First-principles data

| compound | symmetry | case | functional | remark | result | measured |
|---|---|---|---|---|---|---|
| cubic CoRhMnSi | F-43m, cubic | - | PET-OMat-S (machine-learned potential) | - | average volume per atom 12.4 Å3/atom | - |
| trigonal Cu₂NiCo | P3m1, trigonal | - | r²SCAN | - | density of electronic states g(E) within roughly 0.2 eV on either side of the Fermi level 0.678 states/eV per atom; average Fermi velocity 4.077 10⁵ m/s; degree of spin polarisation around EF -56.99 %; shear modulus (VRH average) 73.56 GPa; Hill Young's modulus EH 195.0 GPa; C11 320.8 GPa | - |
| tetragonal MgCs₂Br₄ (100) surface | I4/mmm, tetragonal | 5.4 Å thick film | GGA-PBEsol | - | VBM depth below vacuum 5.62 eV | - |
| cubic AlFe₂Mo | Fm-3m, cubic | - | r²SCAN | not the ground state | density of electronic states g(E) within roughly 0.2 eV on either side of the Fermi level 0.801 states/eV per atom; average Fermi velocity 1.922 10⁵ m/s; degree of spin polarisation around EF 90.67 %; maximum site-projected spin moment 0.610 Bohr magnetons | - |
| rhombohedral AgLaSeTe | R-3m, rhombohedral | neutral vacant Ag site, 32 atoms per supercell | r2SCAN+D4 | - | calculated largest energy gap near the Fermi level 1.834 eV; calculated energy gap between occupied and unoccupied states 0.000 eV | - |
| hexagonal AlGaBa (11-20) surface | P-6m2, hexagonal | 8.9 Å thick film | vdW-DF-C09 | doubtful: it includes the strain energy of another functional's geometry | γ_surf 1.05 J m-2 | - |
| orthorhombic InCu₂Pt₃ | Cmmm, orthorhombic | - | GGA-PBEsol | without LO-TO splitting | highest Γ-point phonon frequency 227 1/cm | - |
| ZnCd4Se2Te3 | Cm | - | GGA-PBEsol | - | formation energy -0.44 eV atom⁻¹ | - |
| Hf2Ti4In3 | C2/m | neutral In-on-Ti antisite (next to 2 Hf, 4 In and 6 Ti), 27-atom cell | HISS | - | density of electronic states g(E) within roughly 0.4 eV on either side of the Fermi level 0.451 states/eV per atom | - |
| monoclinic ordered Hf₀.₅Ti₀.₅S₂ (100) surface | P2₁, monoclinic | 11.6 Å thick film | HSE | - | mean distance to the closest neighbouring atom 2.387 Å; extent of the slab's atomic coordinates along the surface normal 10.90 Å; closest atom–atom distance 2.219 Å | - |
| tetragonal NbZr₃HfN₅ | I4mm, tetragonal | neutral interstitial C, 50-site supercell, all Δμ = 0 relative to the elemental phases | HSE | doubtful: it includes the strain energy of another functional's geometry | defect formation enthalpy ΔHf 5.66 eV | - |
| LiScPdGe | F-43m | - | WC | - | C44 87.65 GPa; isotropic Poisson ratio (VRH) 0.288 | - |
| hexagonal Al₆CoGe₂ (10-10) surface | P-62m, hexagonal | 11.5 Å thick film | r²SCAN | - | density of electronic states g(E) within roughly 0.2 eV on either side of the Fermi level 0.318 states/eV per atom | - |
| monoclinic Cu₂Ba₃Si₄ | C2/m, monoclinic | neutral Si-on-Cu antisite defect, 27 atoms per supercell | MS1 | - | density of electronic states g(E) within roughly 0.4 eV on either side of the Fermi level 0.432 states/eV per atom | - |
| CdHg2S3 | Cc | Se substituting for S (site 3 of 3), 1 in 18 | r2SCAN+D3(BJ) | - | calculated largest energy gap near the Fermi level 0.338 eV; calculated energy gap between occupied and unoccupied states 0.338 eV | - |
| L12-ordered Pt₃Co | - | - | HISS | - | density of electronic states g(E) within roughly 0.4 eV on either side of the Fermi level 0.472 states/eV per atom; degree of spin polarisation around EF 4.09 %; maximum site-projected spin moment 2.507 Bohr magnetons | ordered moment 1.64 μB (for Co, polarized neutron diffraction) |
| monoclinic CrInScF₆ (100) surface | C2, monoclinic | 5.8 Å thick film | HSE | - | magnetic moment 0.44 μB/atom | - |
| tetragonal AuRu₄Sc₅ (101) surface | P4/mmm, tetragonal | 9.4 Å thick film | LDA | - | density of electronic states g(E) within roughly 0.2 eV on either side of the Fermi level 0.797 states/eV per atom | - |
| NiSrF₄ | - | thin film exposing the (010) face, approximately 7 Å thick, indexed in the ordered unit cell, with Cl on the outermost F sites | GGA-PBEsol | - | VBM depth below vacuum 6.51 eV | - |
| monoclinic AlGa₅P₄As₂ | Pm, monoclinic | substitutional N on the P site (site 1 of 4), 1 of 8 replaced | WC | doubtful: it includes the strain energy of another functional's geometry | substitution energy E_sub 1.15 eV | - |
| tetragonal InAu₂BSe₄ | I-4, tetragonal | - | GGA-PBEsol | - | formation energy -0.09 eV atom⁻¹ | - |
| monoclinic Ga₆PAs₄Sb | Cm, monoclinic | neutral vacant As site (site 4 of 4), 36-site supercell, all Δμ = 0 relative to the elemental phases | LDA | doubtful: it includes the strain energy of another functional's geometry | defect formation enthalpy ΔHf 3.00 eV | - |
| Sr2Pt4Si3 | I-4m2 | (100) surface, 8.3 Å film | HSEsol | - | calculated E_gap 0.00 eV | - |
| trigonal ordered Ga₁.₅Al₀.₅NAs | P3m1, trigonal | substitutional Si on the As site (next to 1 Al and 3 Ga), 1 of 8 replaced | LDA | - | density of electronic states g(E) within roughly 0.4 eV on either side of the Fermi level 0.150 states/eV per atom | - |
| orthorhombic Al₂Ni₂Ru₃Ti₃ (010) surface | Amm2, orthorhombic | 6.2 Å thick film | r2SCAN+rVV10 | - | γ_surf 2.63 J m-2 | - |
| VRh6Al | P4/mmm | Au substituting for Rh (site 2 of 2), 1 in 24 | AM05 | - | density of electronic states g(E) within roughly 0.4 eV on either side of the Fermi level 0.836 states/eV per atom | - |
| monoclinic ordered HfPtS₁.₅Se₂.₅ | Cm, monoclinic | nanosheet, number of layers: 1 | r2SCAN+D3(BJ) | doubtful | E_vac − E_CBM 4.98 eV | - |
| orthorhombic AlCr | Imma, orthorhombic | - | GGA-PBEsol | - | density of electronic states g(E) within roughly 0.2 eV on either side of the Fermi level 0.810 states/eV per atom; average Fermi velocity 2.883 10⁵ m/s | - |
| FrCsAu6Se4 | C2/m | - | GAM | - | calculated E_gap 2.52 eV | - |
| monoclinic PbMgSSe | C2/m, monoclinic | - | HSE | - | direction-averaged hole mass mh (harmonic mean) 0.479 m0 | - |
| Sc2AsSe | R-3m | - | r2SCAN+D3(BJ) | - | density of electronic states g(E) within roughly 0.4 eV on either side of the Fermi level 0.413 states/eV per atom | - |
| rhombohedral ZnNiPdSr (11-20) surface | R3m, rhombohedral | 4.3 Å thick film | N12 | - | WF 3.40 eV | - |